When InTi3C2 (space group P63/mmc) (pH: 0) is calculated with a Pourbaix diagram (r2SCAN, with tabulated energies of ions and oxides), the Pourbaix decomposition energy at pH 0 and 0.3 V is 2.52 eV/atom, the atomic fraction lost to dissolution or gas evolution at pH 0 and 0.3 V (excluding O and H) is 100 % and the Pilling–Bedworth ratio for the O-containing solids formed at pH 0 and 0.3 V is 0.0.
We ran r2SCAN on the (11-2) surface plane of Sn3Rh7 (space group C2/m) (remark: on (11−2), next to Rh) and found that its dissociation barrier of adsorbed H2O (r2SCAN) is 0.95 eV, its DFT-r2SCAN reaction barrier for H2O dissociation starting from the free molecule and clean surface is 0.48 eV and its r2SCAN saddle-point energy for H2O dissociation is 0.484 eV.
We ran r2SCAN on the (-112) surface plane of Sn4ZrO10 (space group P-1) and found that its E_surf is 1.35 J/m².
When the (111) surface plane of SnTl2Cl6 (space group Fm-3m) is calculated with r2SCAN+rVV10, the semilocal EA is 4.67 eV and the ionisation energy I at the semilocal level is 7.75 eV.
When La2N (space group R-3m) is calculated with PBEsol, the ΔHf is -0.94 eV/atom.
When the (20-1) surface of SrPd3Bi2 (space group C2/m) is calculated with r2SCAN, the E_surf is 0.65 J/m².
We ran HSE06 with spin-orbit coupling where it matters, at 300 K on SrTm2O4 (space group Pnma) (remark: without spin-orbit coupling) and found that its n-type DOS effective mass md* at the HSE06 level is 0.74 mₑ.
When LaSc7In24S48 (space group R3) is calculated with r2SCANh, the calculated energy gap including spin-orbit interaction is 2.39 eV, the density is 4.45 g/cm³ and the E_compound − E_competing phases is 52 meV/atom.
When the (100) surface plane of Bi2Au2Cs (space group P21/m) is calculated with r2SCAN+rVV10, the E_surf is 0.46 J/m².
When the (102) surface plane of ZrCuSiAs-type ZnLaAsO is calculated with the study of adsorption in HSE06+D4 (starting from r2SCAN's structures), the E_ads of CO (HSE06+D4) is -0.39 eV.
When the (101) surface plane of Al2Cu2Te3Se (space group C2) is calculated with RPBE, the RPBE-calculated carbon adsorption energy ΔE_C* is 3.95 eV.
We ran r2SCAN on the H interstitial in Pd5Sr2Li5 (space group Pmmm) and found that its H binding energy (one added atom) is 0.79 eV, its volume occupied by a single inserted H atom is 1.1 Å³ and its change in the cell's net magnetic moment due to a single hydrogen interstitial is 0.00 Bohr magnetons.
When the (100) surface plane of Zr3Sc2Ge4 (space group P21/c) is calculated with r2SCAN, the E_surf is 1.36 J/m².
When InRu3Co (space group Cm) is calculated with r2SCAN, the total magnetic moment per atom is 0.00 Bohr magnetons per atom.
When Sr11PbV24O72 (space group Pm) is calculated with r2SCAN, the ΔHf is -2.78 eV/atom.
We ran r2SCAN+rVV10 on LuKO2 (space group R-3m) and found that its incompressibility is 100 GPa.
When VLa3O6 (space group Cmc21) is calculated with r2SCAN+U+rVV10 (remark: the magnetic order is undecided), the maximum on-site magnetic moment is 1.43 Bohr magnetons, the spontaneous magnetization is 0.15 T and the energy change from FM to the most stable non-FM ordering is 0.0 meV per magnetic atom.
We ran r2SCAN on Au2Pd5Ta (space group I4/mmm) and found that its incompressibility is 185 GPa.
We ran r2SCAN on ReZr3Ba2F20 (space group P1) and found that its shear modulus is 18 GPa and its E is 46 GPa.
When Ba2SiSe4 (space group P21/m) is calculated with HSE06, the calculated smallest direct band-gap energy Eg,dir is 3.25 eV and the calculated energy gap including spin-orbit interaction is 3.19 eV.
We ran r2SCAN on Al2Cd (space group P-3m1) and found that its total magnetic moment per atom is 0.00 Bohr magnetons per atom.
When the (201) surface of Ba3Y2F12 (space group P4/mbm) is calculated with r2SCAN, the E_surf is 0.47 J/m².
When the (100) surface plane of PdBiS (space group P213) is calculated with r2SCAN, the vacuum work function is 4.60 eV.
We ran r2SCAN on Bi2BeHf6 (space group P-62m) and found that its total magnetic moment per atom is 0.00 Bohr magnetons per atom.